{"compound": "FeMnNi₆", "space_group": "P4/mmm", "system": "+1% (100) biaxial strain", "method": "PET-OMat-S (machine-learned potential)", "volume per atom [A^3/atom]": 11.2}
{"compound": "GeSiN2O", "space_group": "Cm", "system": "+1% uniaxial strain along [010]", "method": "DFT-PBE", "CBM effective mass [m0]": 0.45}
{"compound": "Mg₃O₄Sn", "space_group": "Cm", "method": "DFT-PBEsol", "volume per atom [A^3/atom]": 13.4}
{"compound": "PtTi", "space_group": "P4/mmm", "method": "DFT (r2SCAN)", "average DOS within approximately ±0.4 eV of the Fermi level [states/eV per atom]": 1.080}
{"compound": "GeMg₂O₆Sn", "space_group": "R3", "system": "+1.6% axial strain in the [1-100] direction", "method": "HSE06@PBE", "computed band gap [eV]": 4.80}
{"compound": "CuS", "space_group": "Pmmn", "expt.": "CuS (hexagonal, P63/mmc): formation enthalpy -53 kJ/mol", "method": "rVV10", "remark": "doubtful: it includes the strain energy of another functional's geometry", "formation energy per atom [eV/atom]": 0.00}
{"compound": "N₂NbV", "space_group": "P3m1", "system": "under 6 GPa", "method": "DFT (r2SCAN)", "average DOS within approximately ±0.2 eV of the Fermi level [states/eV per atom]": 0.461, "mean magnitude of the group velocity on the Fermi surface [10⁵ m/s]": 2.854}
{"compound": "O₆RuSr₂Zr", "space_group": "I4/m", "system": "-1.6% (100) biaxial strain", "method": "DFT-PBE", "volume per atom [A^3/atom]": 13.0}
{"compound": "ZrNiSi2", "space_group": "Pmn21", "system": "-1.5% biaxial strain in the (010) plane, other dimensions held", "method": "MACE-MPA-0 (machine-learned potential)", "E_strain [meV per atom]": 7.487, "average in-plane stress (tensile positive) [GPa]": -5.870}
{"compound": "GeN₈Si₃Sn₂", "space_group": "Pm", "system": "+0.75% (001) biaxial strain", "method": "HSE06@PBE", "computed band gap [eV]": 3.25}
{"compound": "AlGaIn₄Se₃Te₃", "system": "nanosheet", "method": "HSE06@PBE", "remark": "doubtful", "EA [eV]": 3.68}
{"compound": "CaO₆SrTi₂", "space_group": "Fm-3m", "method": "DFT-PBEsol", "mass density [g/cm³]": 4.560, "nearest-neighbor distance averaged over all atoms [Å]": 2.098, "lattice parameter a [Å]": 7.749, "⟨d⟩ from the Ca site to its 12 NNs [Å]": 2.740}
{"compound": "AsB₆N₅", "space_group": "Cm", "method": "DFT-PBEsol", "formation energy per atom [eV/atom]": -0.65}
{"compound": "AgLiO₆Ta₂", "space_group": "R3", "system": "-0.5% (0001) biaxial strain", "method": "MACE-MPA-0 (machine-learned potential)", "E_strain [meV per atom]": 0.430, "average in-plane stress (tensile positive) [GPa]": -1.176}
{"compound": "MoTe2", "system": "sheet, +1% biaxial strain in its plane", "method": "rev-vdW-DF2", "valence band maximum below the vacuum level [eV]": 5.14}
{"compound": "MnP-type AsFe", "system": "-1.2% (010) biaxial strain", "method": "WC", "remark": "doubtful", "average DOS within approximately ±0.2 eV of the Fermi level [states/eV per atom]": 0.344}
{"compound": "ordered Sb₂Se₀.₅Te₂.₅", "space_group": "P1", "method": "PBE+D3(BJ)", "remark": "doubtful: it relaxed to a cell whose proportions differ from the given one's by over 8%", "formation energy per atom [eV/atom]": -0.14}
{"compound": "Heusler Co₂MnSi", "space_group": "Fm-3m", "expt.": "band gap 0 eV (full-Heusler, metallic, no gap)", "method": "TPSS", "computed band gap [eV]": 0.00}
{"compound": "MgCdZn2O4", "space_group": "Pm", "method": "SevenNet-l3i5 (machine-learned potential)", "arithmetic mean of the Voigt and Reuss shear moduli [GPa]": 33.93, "polycrystalline Young's modulus (Hill) [GPa]": 92.60, "polycrystalline Poisson's ratio ν (Hill average)": 0.365, "longitudinal sound velocity vl (polycrystalline) [km/s]": 5.578, "transverse acoustic velocity vT in polycrystalline form [km/s]": 2.574, "Debye temperature (elastic) [K]": 363.1}
{"compound": "Hf₂S₈SnTi", "space_group": "Cm", "system": "-3% (100) biaxial strain", "method": "MACE-MPA-0+D3(BJ) (machine-learned potential)", "E_strain [meV per atom]": 21.50, "average in-plane stress (tensile positive) [GPa]": -5.682}
{"compound": "Al₃Nb", "space_group": "I4/mmm", "system": "cell parameters taken from MoAl₃", "method": "DFT-PBE", "average DOS within approximately ±0.2 eV of the Fermi level [states/eV per atom]": 0.121}
{"compound": "HfNbO₄", "space_group": "P-4m2", "method": "DFT-PBE", "remark": "doubtful: it includes the strain energy of another functional's geometry", "formation energy per atom [eV/atom]": -2.84}
{"compound": "C₂CaK₂O₆", "space_group": "R-3m", "expt.": "a = 5.382, c = 18.156 Å (diffraction), density 2.61 g/cm³ (bütschliite, X-ray density)", "method": "DFT-PBEsol", "lattice parameter a [Å]": 5.365, "unit cell dimension c [Å]": 18.01, "mass density [g/cm³]": 2.644, "nearest-neighbor distance averaged over all atoms [Å]": 1.661}
{"compound": "Ga₅In₃Se₇Te", "space_group": "Cm", "system": "+0.8% (100) biaxial strain", "method": "MACE-MPA-0+D3(BJ) (machine-learned potential)", "volume per atom [A^3/atom]": 27.7}
{"compound": "CN₃V₄", "space_group": "Pm-3m", "system": "under 7.5 GPa", "method": "PET-MAD-S 1.6 (machine-learned potential)", "longitudinal sound velocity vl (polycrystalline) [km/s]": 8.674, "transverse acoustic velocity vT in polycrystalline form [km/s]": 4.662, "Debye temperature (elastic) [K]": 759.9}
{"compound": "ordered Ga₀.₈₇₅Al₀.₁₂₅Sb", "space_group": "Pmm2", "system": "under biaxial strain of -2.4% in the (001) plane, other dimensions fixed", "method": "DFT-PBEsol", "mh* (harmonic average over directions) [m0]": 0.064, "E_strain [meV per atom]": 13.60, "average in-plane stress (tensile positive) [GPa]": -3.226}
{"compound": "SnGe3Si2P8", "space_group": "Pm", "method": "MACE-MPA-0 (machine-learned potential)", "volume per atom [A^3/atom]": 22.0}
{"compound": "ordered Hf₀.₅Ti₀.₅O₂", "space_group": "P-4m2", "system": "cell parameters taken from HfSnO₄", "expt.": "Hf0.5Ti0.5O2 (orthorhombic, Pbcn): optical gap 3.42 eV (nanostructure, nanocrystalline sputtered film, allowed indirect transition, optical transmission)", "method": "DFT (r2SCAN)", "computed band gap [eV]": 2.57}
{"compound": "AsCa₄NbS₈", "space_group": "C2/m", "method": "DFT-PBE", "bulk modulus B [GPa]": 52}
{"compound": "AlO₃Sc", "space_group": "C2/m", "system": "-3% axial strain in the [010] direction", "expt.": "unstrained AlO3Sc (Pnma): volume 9.30 Å³/atom (283 K, diffraction)", "method": "rigid-ion Morse (force field)", "volume per atom [A^3/atom]": 10.2}
{"compound": "HfN₄NbTi₂", "space_group": "Pmm2", "system": "under 6 GPa", "method": "DFT-PBE", "lattice parameter a [Å]": 3.058, "unit cell dimension b [Å]": 4.360, "unit cell dimension c [Å]": 6.153, "mass density [g/cm³]": 8.564, "nearest-neighbor distance averaged over all atoms [Å]": 2.134, "d_min(Nb–first shell) [Å]": 2.173}
{"compound": "A15 V3Si", "space_group": "Pm-3n", "system": "-0.5% biaxial strain in the (111) plane", "method": "DFT-PBEsol", "average DOS within approximately ±0.2 eV of the Fermi level [states/eV per atom]": 1.501, "E_strain [meV per atom]": 0.504, "average in-plane stress (tensile positive) [GPa]": -1.440}